We ran r2SCAN on cubic YOs₂ (space group Fd-3m, #227) and found that its bulk modulus K is 225 GPa.
When D019 WIr₃ (space group P6₃/mmc, #194) is calculated with PBE, the formation energy from the elements is -0.35 eV/atom.
When rhombohedral ErPt₂Al (space group R-3m, #166) is calculated with PBE, the formation energy from the elements is -1.17 eV/atom.
When tetragonal Sr₃PbI₄F₄ (space group P4mm, #99) is calculated with DD-RSH-CAM with spin-orbit coupling, the calculated energy band gap is 3.70 eV.
When rhombohedral K₂SrCr₂O₈ (space group R-3m, #166) is calculated with r2SCAN, the formation energy from the elements is -2.35 eV/atom.
We ran r2SCAN on La2Be4O7 (space group P312) and found that its cell volume per atom is 11.6 Å³/atom.
We ran HSE06 on triclinic Li₈O(BO₃)₂ (space group P-1, #2) and found that its calculated E_g^dir is 6.37 eV.
When orthorhombic CaSnGeF₆ (space group Pmn2₁, #31) is calculated with PBE, the net spin moment is 0.00 Bohr magnetons per atom.
We ran r2SCAN on rhombohedral AgLaTi₂O₆ (space group R32, #155) and found that its net spin moment is 0.00 Bohr magnetons per atom.
We ran HSEsol on tetragonal La₂NH₃ (space group P4₂/mcm, #132) and found that its formation energy from the elements is -0.97 eV/atom.
When NbV3O8 (space group Cm) is calculated with r2SCAN+U, the largest local moment is 1.40 μ_B and the saturation magnetisation μ_0M_s is 0.32 T.
When Cu3Au-type MnPd₃ is calculated with PBE, the cell volume per atom is 15.1 Å³/atom. Measurements on MnPd3 (I4/mmm) find a volume of 14.83 Å³/atom (diffraction).
We ran a Pourbaix diagram (r2SCAN+rVV10, with tabulated energies of ions and oxides) on cerussite (PbCO₃) (space group Pnma, #62) and found that its max. atomic fraction in aqueous or gaseous species (O and H not counted, pH = 5 to 9, E = 0.6 to 1 V) is 100 %, its product-to-parent volume ratio for oxygen-bearing solids formed at the maximum decomposition driving force over pH 5 to 9 and 0.6 to 1 V is 0.0, its max. ΔG_pbx (pH 5 to 9, 0.6 to 1 V) is 0.03 eV/atom and its log10 of maximum solubility in mol/kg over pH 5 to 9 and 0.6 to 1 V is -4.8.
We ran r2SCAN+rVV10 on rhombohedral Sc₂SI₂ (space group R-3m, #166) and found that its density ρ is 4.78 g/cm³, its energy relative to competing phases is -32 meV per atom, its cohesive energy of the solid is 4.58 eV/atom and its electronic density of states at the Fermi level N(E_F) is 0.29 per eV per atom.
We ran HSE06 on orthorhombic NaOH and found that its calculated E_g^dir is 4.81 eV.
When Cs4Ba3Mg10P10 (space group I4/mmm) is calculated with LAK, the net spin moment is 0.00 Bohr magnetons per atom.